Calculated properties

NaF (sodium fluoride) (F-43m) was studied in r2SCAN meta-GGA, where its shear modulus μ equals 7 GPa and its Young's modulus equals 18 GPa. As measured, NaF (Fm-3m) has a shear modulus of 31.2 GPa (isotropic average of measured elastic constants) and a Young's modulus of 77 GPa (polycrystal, 298 K). Within r2SCAN meta-GGA, the (112) face of Fe2NiB (iron nickel boride) (I-4) is found to have a surface energy γ of 2.52 J m-2. Within r²SCAN+U, a neutral O vacancy defect (v_{O}) in NiSiO3 (C2/c) is found to have a total magnetic moment change ΔM upon vacancy formation of 0.00 Bohr magnetons. Zn3Se2S (Cc) was studied in HSE06 hybrid DFT, where its theoretical direct band gap equals 2.68 eV. Within r2SCAN meta-GGA, the (101) surface of V2Ru (I4/mmm) is found to have a surface energy γ of 3.18 J m-2. Within r2SCAN meta-GGA, Zn2Si2As3P (C2) is found to have a D_calc of 4.42 g/cm^3, an E_hull (compound itself excluded from the hull) of 3 meV per atom and an energy of cohesion of 3.33 eV/atom. The (10-1) face of Tm2MgTiO6 (thulium magnesium titanium oxide) (P2_1/c) was studied in r2SCAN meta-GGA, where its surface energy γ equals 1.64 J m-2. Within r2SCAN meta-GGA, the Ru-Rh compound Ru4Rh3 (P6_3/m) is found to have a bulk modulus B_0 of 314 GPa. Within HSE06 hybrid DFT, AgMg2InTe4 (I-42m) is found to have a valence-band N_v*K* at the HSE06 level of 1.9, a HSE06 hole effective mass along the lightest direction of 0.66 m_e, a HSE06 hole effective mass along the heaviest direction of 0.73 m_e, a smallest HSE06-calculated vertical energy distance from the hole band to the next band near the VB edge of 0.00 eV, an assured HSE06 complexity factor for holes of 1.9 and an assured hole density-of-states effective mass (HSE06) of 1.04 m_e. Within HSE06+D3, BiGeSe3 (P-31m) is found to have a theoretical bandgap energy of 0.71 eV. Within r2SCAN meta-GGA, Sc2SiTe (P63/mmc) is found to have a volume of 23.2 A^3/atom. Within r2SCAN meta-GGA, the Mo-Zn compound MoZn3 (Pm-3m) is found to have a D_calc of 8.66 g/cm^3, an energy of cohesion of 2.59 eV/atom and a N(E_F) of 0.213 per eV per atom. the Gd-Au-In compound Gd3Au2In3 (P-62m) was studied in r²SCAN+rVV10 (remark: the magnetic order is undecided), where its maximum local moment m_max equals 7.11 Bohr magnetons, its spontaneous magnetization equals 0.00 T, its abs((N_↑ − N_↓)/(N_↑ + N_↓)) at E_F equals 0.00 % and its energetic preference for ferromagnetism over the lowest-lying alternative ordering equals -8 meV per magnetic atom. Ba15PbO4F24 (Cm) was studied in PBE0, where its theoretical bandgap energy equals 5.92 eV. An interstitial Cu atom (Cu_{i}) in Ga4Sb3As (I-42m) was studied in the study of a defect (r²SCAN+rVV10, against HSE06's band edges), where its formation energy of the defect with the Fermi level at mid-gap, under growth conditions that favour it equals 1.49 eV and its interstitial E_f at E_F = E_g/2 (elemental chemical potential) equals 1.49 eV. Within r2SCAN meta-GGA, the (31-1) face of Rh-Pt compound Rh2Pt5 (C2/m) is found to have a vacuum work function of 5.50 eV. Within r²SCAN+rVV10, a (100)-oriented Zn2GeTe4 surface (I-4) is found to have a surface energy γ of 0.47 J m-2. Within r²SCAN+rVV10, the (011) face of Ba-Sn compound Ba2Sn (Pnma) is found to have a surface energy γ of 0.59 J m-2. Within r²SCAN+U, RbK2GdV2O8 (P-3m1) is found to have a D_calc of 3.86 g/cm^3 and an E_hull (compound itself excluded from the hull) of 1 meV per atom. Within HSE06 hybrid DFT, KInS2 (potassium indium sulfide) (P6_3/mmc) is found to have a theoretical direct band gap of 3.04 eV and a theoretical SOC-corrected band gap of 2.95 eV. Within r2SCAN meta-GGA, a (0001)-oriented δ-WN surface (P-6m2) is found to have a r2SCAN-calculated hydrogen adsorption energy ΔE_H of -0.53 eV, a r2SCAN-calculated sulfur adsorption energy ΔE_S of -2.65 eV and a hydrogen adsorption energy minus sulfur adsorption energy with the r2SCAN meta-GGA functional of 2.12 eV. Ba4LaO5 (barium lanthanum oxide) (I4) was studied in r2SCAN meta-GGA, where its bulk modulus B_0 equals 75 GPa. Within HSE06 hybrid DFT, Ba4PbO6 (R-3c) is found to have a theoretical bandgap energy of 3.26 eV. Within the study of a defect (r²SCAN, against HSE06's band edges), a Ca dopant on an Al site (Ca_{Al}) in AlN (aluminum nitride) (Fm-3m) is found to have a formation energy of the defect with the Fermi level at mid-gap, under growth conditions that favour it of 2.07 eV.